Ta3Nb3CN5 (Cm) by PET-OMAD-S (machine-learned potential) → volume per atom 10.5 Å^3/atom
Mg3ZnO4 (Pmmm), -2% uniaxial strain along [100] by GW (G0W0 from PBE) → calculated Eg^dir 5.733 eV
ZnRhP2 (R3m) by PET-OMat-S (machine-learned potential) → volume per atom 19.1 Å^3/atom
BaCa2Sb2 (P-3m1) by PBE → softest optical mode frequency at q = 0 (negative if unstable) 68.59 cm-1
IrCu7 (P4/mmm) by SevenNet-l3i5 (machine-learned potential) → softest optical mode frequency at q = 0 (negative if unstable) 94.97 cm-1
rock-salt ScN, -3% biaxial strain in the (001) plane by PBEsol → volume per atom 10.7 Å^3/atom; vs experiment: unstrained ScN (Fm-3m): volume 10.94 Å³/atom (diffraction)
Sb (Cmce), at 2 GPa by vdW-DF-C09 → volume per atom 28.9 Å^3/atom; vs experiment: Sb (R-3m) at ambient pressure: volume 29.99 Å³/atom (78 K, diffraction)
CrVSb2 (P-3m1) by PBEsol → mass density 7.386 g/cm³, mean distance to the closest neighbouring atom 2.681 Å, lattice parameter a 3.888 Å, c 5.949 Å, mean distance d_avg of the 6 nearest atoms from the Sb site 2.693 Å
SnSi3O8 (C2/m), -1% uniaxial strain along [010] by PET-OMat-S (machine-learned potential) → volume per atom 9.0 Å^3/atom
TiNb3Li4 (Im-3m) by PBEsol → density of states within about 0.2 eV of the Fermi energy 0.534 states/eV per atom
LaPd2As2 (I4/mmm), +3% biaxial strain in the (001) plane by AM05 → calculated energy band gap 0.00 eV; vs experiment: unstrained LaPd2As2 (ThCr2Si2 type, collapsed tetragonal, I4/mmm): band gap 0 eV (a metal, no gap)
InBP2 (P-3m1) by PBEsol+SOC → calculated energy band gap 0.00 eV
TaWS2Se2, freestanding sheet by PW91 → density of states within about 0.2 eV of the Fermi energy 0.530 states/eV per atom
hexagonal InN by PBE → bulk modulus B 122 GPa; vs experiment: bulk modulus 126 GPa (wurtzite)
ScAlBN3 (P3m1) by r2SCAN → volume per atom 10.2 Å^3/atom
Na4Mg2CS2 (P4/mmm) by r2SCAN → density of states within about 0.2 eV of the Fermi energy 0.372 states/eV per atom, C11 82.30 GPa, C12 27.55 GPa, C13 13.37 GPa, C33 41.54 GPa, C44 17.12 GPa
Pt4S3Se3Te2 (Pm) by vdW-DF-C09 → volume per atom 20.5 Å^3/atom
ZnCdTe2 (P-4m2), +2.4% biaxial strain in the (001) plane by LDA → lattice parameter a 4.461 Å, c 6.033 Å, mass density 5.990 g/cm³, mean distance to the closest neighbouring atom 2.660 Å, distance from tellurium to the closest atom in its first coordination shell 2.627 Å, distance from Te to its farthest first-shell neighbor 2.762 Å
alpha-Ta5Si3 (I4/mcm) by PBE → volume per atom 16.1 Å^3/atom; vs experiment: volume 15.44 Å³/atom (diffraction)
cubic CsPbBr3 (Pm-3m), +0.75% biaxial strain in the (001) plane by PBEsol → calculated energy band gap 1.27 eV
NaLaTi2O6 (P4/mmm) by PBE → volume per atom 12.0 Å^3/atom
ZrTiSe4 (I-4m2) by GFN1-xTB (tight binding) → volume per atom 23.3 Å^3/atom; vs experiment: ZrTiSe4 (P2/m): volume 23.13 Å³/atom (diffraction)
LuCrO3 (Pnma), +3% biaxial strain in the (001) plane by PBEsol (remark: not the ground state) → lattice parameter a 5.659 Å, lattice constant b 7.649 Å, c 4.979 Å, mass density 8.475 g/cm³, mean distance to the closest neighbouring atom 2.025 Å, distance from lutetium to the closest atom in its first coordination shell 2.175 Å; vs experiment: LuCrO3 (orthorhombic perovskite (GdFeO3 type), Pnma): a = 5.502, b = 7.481, c = 5.179 Å (295 K, Pnma setting, neutron powder diffraction, on the paper's own axes)
GePb3C3Sn (Pmm2), -0.75% uniaxial strain along [100] by r2SCAN → distance from Sn to its farthest first-shell neighbor 2.237 Å, average transverse strain 0.194 %